Simulation summary

ZrGeO4 (#4)
functional: rigid-ion Morse (force field)
remark: doubtful: it relaxed to a cell whose proportions differ from the given one's by over 8%; without LO-TO splitting
highest Γ-point phonon frequency: 922 cm⁻¹
experiment: ZrGeO4 (I41/a): highest zone-centre phonon = 802 cm⁻¹ (powder, Raman spectroscopy)

Al6Zr3Hf3C10 (#156)
functional: PET-OMAD-S (machine-learned potential)
remark: without LO-TO splitting
highest Γ-point phonon frequency: 804 cm⁻¹

zinc-blende BP (#216), +1.5% biaxial strain parallel to (001)
functional: GGA-PBE
remark: without LO-TO splitting
highest Γ-point phonon frequency: 783 cm⁻¹
experiment: unstrained BP (zinc blende, F-43m): highest zone-centre phonon = 794 cm⁻¹ (300 K, Raman scattering)

Mg2HfSiO6 (R3)
functional: GGA-PBEsol
remark: without LO-TO splitting
highest Γ-point phonon frequency: 704 cm⁻¹

Ag3Ga (Pm-3m)
functional: r²SCAN
remark: without LO-TO splitting
highest Γ-point phonon frequency: 160 cm⁻¹

TiWO4 (#119), -2% biaxial strain parallel to (001)
functional: PET-MAD-S 1.6 (machine-learned potential)
remark: without LO-TO splitting
highest Γ-point phonon frequency: 719 cm⁻¹

SnSb2S2Te2, 2D form
functional: GGA-PBEsol
remark: without LO-TO splitting
highest Γ-point phonon frequency: 237 cm⁻¹

NbWMo2 (Pm)
functional: PET-OMAD-S (machine-learned potential)
remark: without LO-TO splitting
highest Γ-point phonon frequency: 258 cm⁻¹

Al2InScO6 (#164)
functional: r²SCAN
remark: without LO-TO splitting
highest Γ-point phonon frequency: 795 cm⁻¹

TiHfO4 (#7), -1.6% biaxial strain parallel to (001)
functional: GGA-PBEsol
remark: without LO-TO splitting
highest Γ-point phonon frequency: 790 cm⁻¹

Mg2PbSe3 (#164)
functional: PET-MAD-S 1.6 (machine-learned potential)
remark: without LO-TO splitting
highest Γ-point phonon frequency: 308 cm⁻¹

cubic BaCl2, ε_[001] = -1.5%, uniaxial
functional: GGA-PBE
remark: without LO-TO splitting
highest Γ-point phonon frequency: 161 cm⁻¹